| crystal | space group | system | functional | remark | calculated minimum vertical band gap [eV] | measured |
|---|---|---|---|---|---|---|
| AsB2Sb | No. 160 | - | DFT-PBE | - | 1.389 | - |
| vacancy-ordered double perovskite Cs2I6Sn | - | under uniaxial strain of -0.75% in the [111] direction | HSE06@PBE | - | 0.949 | - |
| cubic Br3CsSn | - | (111)-plane biaxial strain: +1.2% | PBEsol+SOC | doubtful: the gap is so narrow that the bands may be crossed or inverted | 0.105 | - |
| PbO (lead oxide) | - | 2D sheet | hybrid DFT (HSE06) | - | 3.665 | - |
| NaBiO2 | P63/mmc | - | DFT (r2SCAN) | - | 2.025 | - |
| zinc-blende AlSb | - | - | PBE+D3(BJ) | - | 1.538 | smallest direct gap 2.3 eV (zincblende, 295 K, critical point E0, electroreflectance) |
| MgZn4O5 (magnesium zinc oxide) | No. 12 | under uniaxial strain of +0.75% in the [001] direction | HSE06@PBE | - | 3.598 | Zn0.8Mg0.2O (alloy, Fm-3m): smallest direct gap 4.73 eV (film, abstract says band gap) |
| Si2GeSn | P-4m2 | -3% uniaxial strain along [001], other dimensions held | GW (G0W0 from PBE) | - | 0.488 | - |
| CdS | P63mc | on the lattice of CdSe | HSE06@PBE | - | 1.765 | unstrained CdS (wurtzite, P63mc): band gap 2.5 eV (bulk) |
| Ba2ZrHfO6 (barium zirconium hafnium oxide) | No. 123 | - | DFT-PBE | - | 3.557 | - |
| YGaAlN3 (yttrium gallium aluminum nitride) | No. 8 | under uniaxial strain of +1.5% in the [100] direction | HSE06@PBE | - | 3.792 | - |
| AlB2N3 | No. 186 | (0001)-plane biaxial strain: +0.5% | GW (G0W0 from PBEsol) | - | 6.769 | - |
| C2N4Si | No. 9 | [010], [001] shear strain component = +1.5% | HSE06@PBE | - | 3.140 | - |
| In3Al5N8 (indium aluminum nitride) | No. 156 | [1-100], [0001] shear strain component = +2.25% | DFT (LDA) | - | 0.485 | - |
| Pb2AlTaO6 (lead aluminum tantalum oxide) | No. 123 | - | DFT-PBEsol | - | 1.472 | - |
| AlB3N4 | No. 187 | at a pressure of 4 GPa | hybrid DFT (HSE06) | - | 3.405 | - |
| SiPCl | P1 | -0.8% uniaxial strain along [001] | HSE06@PBE | - | 1.501 | - |
| ZnCl2 (zinc chloride) | No. 166 | - | DFT (LDA) | - | 4.221 | - |
| Ga2S2Se2Zn | No. 35 | - | HSEsol | - | 2.431 | - |
| Li-Bi compound Li3Bi | No. 225 | at a pressure of 2 GPa | HSE06+D3(BJ) | - | 2.056 | - |
| S3SeW2 | No. 156 | - | GW (G0W0 from PBE) | - | 1.906 | - |
| cotunnite HfO2 | Pnma | -2.25% biaxial strain in the (100) plane, other dimensions held | HSE06@PBE | - | 5.010 | unstrained HfO2 (phase not stated): smallest direct gap 5.9 eV |
| LiGaO2 | P41212 | - | mBJ | - | 5.538 | LiGaO2 (orthorhombic, Pna21): band gap 5.6 eV |
| tetragonal O3PbTi | No. 99 | uniaxially strained by +2.4% along [110], zero transverse strain | hybrid DFT (HSE06) | - | 3.489 | - |